GGA-PBE gives cubic MgZnIn4O8 (F-43m, No. 216) a computed band gap of 1.5 eV. GGA-PBE gives galena (PbS) a computed band gap of 0.3 eV. In the lab, PbS (Fm-3m) shows a band gap of 0.4 eV (galena). GGA-PBE gives HfZrCN (P21/m) (+1.12% shear strain between [100] and [010]) a computed band gap of 0.0 eV. GGA-PBEsol gives tetragonal Pb2ZrSnO6 (I4mm, No. 107) a computed band gap of 2.3 eV. LDA gives trigonal TiSiC2 (P3m1, No. 156) (-1% equibiaxial strain in (0001)) a computed band gap of 1.0 eV. GGA-PBE predicts that monoclinic ZrO2 (P21/c) (+1.2% shear strain between [010] and [001]) has a computed band gap of 3.6 eV. As measured, unstrained ZrO2 (P21/c) has a band gap of 5.5 eV. vdW-DF predicts that tetragonal ordered Hf0.5Zr0.5O2 (P-4m2, No. 115) has a computed band gap of 4.1 eV. GGA-PBE gives rock salt TlCl a computed band gap of 2.2 eV. In the lab, TlCl (Pm-3m) shows a band gap of 3.2 eV (single crystal, luminescence excitation spectra). SCAN gives rhombohedral ZnHgSTe (R3m, No. 160) a computed band gap of 0.0 eV. GGA-PBEsol predicts that trigonal GeSc4Te7 (P-3m1, No. 164) has a computed band gap of 0.4 eV. vdW-DF predicts that hexagonal close-packed Zn (+2.25% equibiaxial strain in (11-20)) has a computed band gap of 0.0 eV. In experiments on unstrained Zn (P63/mmc), the band gap is 0 eV (a metal, no gap). revPBE predicts that Ca2ZrTiO6 (I4/m) (on the lattice of Sr2ZrTiO6) has a computed band gap of 2.9 eV. PBEsol0 predicts that CuPt-ordered In0.5Ga0.5As has a computed band gap of 0.7 eV. In experiments on In0.5Ga0.5As (alloy), the band gap is 0.8 eV (polycrystal, 100 K, direct, n = 5e16 to 2.5e18 cm-3, photoconductivity). GGA-PBEsol gives Cu2ZnGeTe4 (I-42m) (-0.5% biaxial strain in the (001) plane) a computed band gap of 0.0 eV. GGA-PBE predicts that hexagonal ZnS has a computed band gap of 2.1 eV. When it is measured, the band gap is 3.91 eV (2H, 2 K, gap at Gamma). r²SCAN predicts that InAgSi2O6 (I-42m) (at 12 GPa) has a computed band gap of 0.8 eV.